Simulation summary

According to HSE06+D3, Ga2InTeSe2 (P3m1) (-1% (0001) biaxial strain) has a calculated minimum direct band gap of 1.189 eV, a strain energy of 1.872 meV per atom and a mean in-plane stress (negative in compression) of -1.000 GPa.
At the GW (G0W0 from r2SCAN) level, a freestanding sheet of MoWS3Se (+1% in-plane uniaxial strain perpendicular to the shortest lattice vector) shows a calculated minimum direct band gap of 2.575 eV.
At the DSH level, HfSn2F8 (C2/m) shows a calculated minimum direct band gap of 6.829 eV.
At the DFT (PBEsol) level, Cs2CaZn2S4 (C2/m) (+2% uniaxial strain along [010]) shows a calculated minimum direct band gap of 2.544 eV.
At the HSE06 hybrid DFT level, Hg4MgS2Se3 (R3m) (-1.5% (0001) biaxial strain) shows a calculated minimum direct band gap of 0.339 eV.
According to HSE06 hybrid DFT, LaAg5Se4 (C2/m) (-0.8% biaxial strain in the (100) plane) has a calculated minimum direct band gap of 0.520 eV.
At the HSE06 hybrid DFT level, Ga2BeTe4 (I-4) (+2% (001) biaxial strain) shows a calculated minimum direct band gap of 1.798 eV, a strain energy of 4.479 meV per atom and a mean in-plane stress (negative in compression) of 1.247 GPa.
According to HSE06@PBE, Cs2O (Pnnm) has a calculated minimum direct band gap of 2.546 eV. As measured, Cs2O (R-3m) has a smallest direct gap of 2.2 eV (powder, 4.2 K, optical absorption).